Simulation summary

K6CuAsO2 (space group Cmmm)
functional: r2SCAN+rVV10
ΔEf: -0.90 eV/atom

PtRuHo₂ (space group P4/mmm, #123)
functional: r2SCAN
atomic volume: 19.7 Å³/atom

TaSI₂ (space group C2/m, #12)
functional: HSE06+D3
magnetic moment per atom: 0.00 μB/atom

Na3YCl6 (space group R3), element: Na, temperature: 600, vacancies: 2
functional: PET-MAD, by classical dynamics
remark: an upper limit
log₁₀ D*(Na) (value or upper bound, 600 K, 2% Na vacancies, uMLIP MD): -6.37 cm²/s
log₁₀ σ_Na (ionic, 600 K, 2% of Na sites vacant, universal-potential MD, value or upper limit): -1.50 S/cm

ZrNaAsCl (space group P4/mmm, #123)
functional: r2SCAN+rVV10
magnetic moment per atom: 0.00 μB/atom

ZnSe doped to 10^20.7 cm⁻³ with sodium, grown at 1000 °C in 10^−1 bar of hydrogen with the anion chemical potential a fraction 1 of the way from the anion-poor to the anion-rich limit, and subsequently annealed at 500 °C
functional: HSE (33% exact exchange) defect and phase energies in mass action
supersaturation (μ − μ_sat): 0.795 eV

Al₄ErLa (space group F-43m, #216)
functional: r2SCAN
ΔEf: -0.52 eV/atom

PtPbS₂ (space group P4bm, #100)
functional: PBEsol
calculated density: 9.12 g/cm³
DOS at the Fermi level: 0.06 per eV per atom

Ru₄ReV₃Ge₂ (space group R-3m, #166)
functional: r2SCAN
ΔEf: -0.39 eV/atom

AlCsO₂ (space group Fd-3m, #227)
functional: DD-r2SCANH with spin-orbit coupling
bandgap difference (lowest direct − fundamental, DD-r2SCANH): 0.00 eV

RhAsF₈ (space group P-1, #2)
functional: r2SCAN+rVV10
atomic volume: 13.1 Å³/atom

(0 0 1)-oriented RuLaSi surface (space group P4/nmm, #129)
functional: r2SCAN+rVV10
vacuum work function: 2.48 eV

CuAlO₂–CuGaO₂ alloy (50% CuGaO₂) doped with Mg to 10^20.7 cm⁻³, grown at 1050 °C, anion share 0.6, copper share 1 and a hydrogen partial pressure of 10^0 bar, with a post-growth anneal at 500 °C
functional: r2SCAN
remark: hydrogen from H2 or its compound with the anion, whichever gives it the lower chemical potential; in holes, at the solubility limit
doping limit in cm⁻³ (log10): 21.00

LaThAu2 (space group Amm2)
functional: r2SCAN
atomic volume: 27.1 Å³/atom

Sc₄C₂PI (space group P-6m2, #187)
functional: r2SCAN+rVV10
calculated density: 4.32 g/cm³
signed distance to the hull of all other phases (positive above): 56 meV/atom
cohesive energy of the solid: 5.69 eV/atom
DOS at the Fermi level: 0.13 per eV per atom

Co₂ film on platinum with a capping layer of Rh₃
functional: PBEsol
combined strain energy of the magnetic and cap layers: 2.08 J/m2

ThCr2Si2-type Co₂TlS₂
functional: r2SCAN
atomic volume: 18.8 Å³/atom
expt.: volume = 18.13 Å³/atom (diffraction)

M'-type TaYO₄
functional: DD-r2SCANH with spin-orbit coupling
computed band gap: 6.63 eV
expt.: optical gap = 5.1 eV (at an unstated temperature, from absorption and luminescence, on a powder)

Co₂EuGeSi (space group I4mm, #107)
functional: r2SCAN
atomic volume: 15.9 Å³/atom

RbVB2O6 (space group Pmn21)
functional: r2SCAN
calculated density: 3.17 g/cm³
cohesive energy of the solid: 6.02 eV/atom

NbS₂I₂ (space group P-1, #2)
functional: r2SCAN+rVV10
atomic volume: 28.8 Å³/atom

GeSi₄O₂₅As₆ (space group R-3, #148), V_O⁰ defect
functional: r2SCAN
ΔM_tot per vacancy: 0.00 μ_B

WS2, doped with 10^20.4 cm⁻³ Nb, grown at 950 °C with anion share 0.85
functional: HSE06 defect energies with mass action
remark: an upper limit
common logarithm of the compensating charge per cubic centimetre: 12

ZnNiThGe₂ (space group I-4m2, #119)
functional: r2SCAN
magnetic moment per atom: 0.00 μB/atom